Crystal	Symmetry	System	Theory	Remark	Result	experiment
hexagonal InS	No. 194	two-dimensional structure, layer count 3	PBE+D3(BJ)	-	EA 4.78 eV	-
tetragonal GeHfO8SiZr	No. 82	-	SevenNet-l3i5 (machine-learned potential)	-	volume per atom 10.4 Å³/atom	-
wurtzite CdTe	-	(11-20) surface plane, d_slab = 11.5 Å	LDA	-	EA 4.23 eV	CdTe (cubic, F-43m): electron affinity = 4.4 eV
PbCdSnTeSe2	Cm	-	PET-OMat-S (machine-learned potential)	-	Voigt–Reuss–Hill shear modulus 7.51 GPa; Hill Young's modulus EH 19.72 GPa; maximum zone-centre vibrational frequency of the computational cell 148.3 cm^-1; ΔE_mix vs. Cm PbCdSnTe3 and Cm PbCdSnSe3 4.588 meV atom⁻¹; Voigt-Reuss-Hill Poisson ratio ν_VRH 0.312; polycrystalline longitudinal elastic wave velocity vl 2.026 km s⁻¹	-
orthorhombic LaN2OTa	No. 69	substitutional C on the N site (CN) (6-fold site), doped with 6.25% carbon	r2SCAN	-	net spin magnetization integrated over the cell 1 μ_B; largest local spin magnetic moment μ_spin 0.280 μ_B	-
hexagonal AuNaSe	No. 194	(11-20) surface plane, d_slab = 8.8 Å	HSE06	-	calculated bandgap 2.97 eV	-
CdGePAs	R3m	(11-20) surface, 6.2 Å film	SevenNet-l3i5 (machine-learned potential)	-	surface energy σ 0.35 J m⁻²	-
cubic ordered GaAs0.75P0.25	No. 215	neutral P vacancy (VP), cell size N_atoms = 32	PBEsol	doubtful	net spin magnetization integrated over the cell 0.320 μ_B; largest local spin magnetic moment μ_spin 0.023 μ_B	-
ordered K0.5Na0.5H	-	(110)-oriented slab, t_film ≈ 10 Å, surface ∥ parent {100}_cubic	HSE06@PBE	-	EA 0.68 eV	-
monoclinic COSSi2	No. 9	(010) surface plane, d_slab = 9.3 Å	PBEsol	-	calculated bandgap 2.00 eV	-
1T-HfSe2	-	two-dimensional structure, layer count 4	PBE	-	VBM depth below vacuum 5.43 eV	-
monoclinic Bi4Ni3	No. 12	(001) surface plane, d_slab = 5.5 Å	PBE	-	vacuum work function 3.88 eV	-
cubic O6Sr2WZn	No. 225	-	PBEsol	-	calculated density 6.913 g/cm3; mean nearest-neighbor separation 2.108 angstrom; unit-cell parameter a 7.937 angstrom; average distance from Sr to its 12 nearest neighbors 2.807 angstrom	a = 7.956 Å (diffraction)
PdAsBr	P212121	-	PET-MAD-S 1.6 (machine-learned potential)	-	K0 50 GPa	-
monoclinic Al6As5GaSb2	No. 8	neutral Al vacancy (VAl) (site 6 of 6), cell size N_atoms = 42	r2SCAN	doubtful: the moment doesn't fit the electron count, so bands are partly filled on this k-mesh	calculated largest gap near EF 0.535 eV; calculated energy separation between the highest filled and lowest empty states 0.000 eV	-
rhombohedral Al4CdPt	No. 166	(11-20) surface plane, d_slab = 4.3 Å	PBEsol	-	mean nearest-neighbor separation 2.527 angstrom; slab thickness d between the centres of the outermost atoms 3.187 angstrom; shortest interatomic contact 2.429 angstrom	-
orthorhombic Si2Zr	No. 63	(001) surface plane, d_slab = 3.7 Å	PBEsol	-	mean nearest-neighbor separation 2.485 angstrom; slab thickness d between the centres of the outermost atoms 2.061 angstrom; shortest interatomic contact 2.352 angstrom	-
rock-salt CHf	-	-	PBE	-	volume per atom 12.5 Å³/atom	-
monoclinic CsH4O8P2Rb	No. 6	-	PBE	-	average distance from Rb to its 4 nearest neighbors 3.077 angstrom; average distance from Cs to its 4 nearest neighbors 3.172 angstrom	-
Li4Cu2AgAl	R-3m	(11-20) surface, 10.6 Å film	PBE	doubtful: it includes the strain energy of another functional's geometry	surface energy σ 0.70 J m⁻²	-
rhombohedral ordered In0.5Ga0.5S	No. 160	-	PBE0@PBE	-	calculated minimum direct band gap 2.269 eV	-
monoclinic Ga3SeTe2	No. 8	-	MACE-MPA-0+D3(BJ) (machine-learned potential)	-	K0 28 GPa	-
rhombohedral PbS2Sn	No. 166	(10-10) surface plane, d_slab = 7.1 Å	HSE06@PBE	-	calculated minimum direct band gap 1.348 eV	-
monoclinic ordered In0.5Ga0.5Se	No. 8	two-dimensional structure, layer number N = 1	LDA	-	VBM depth below vacuum 5.82 eV	-